Cs3GaP2 (P21/c): calculated and measured properties

Volume
- calculated, r2SCAN+rVV10: 37.01 Å³/atom
- expt.: 37.64 Å³/atom (diffraction)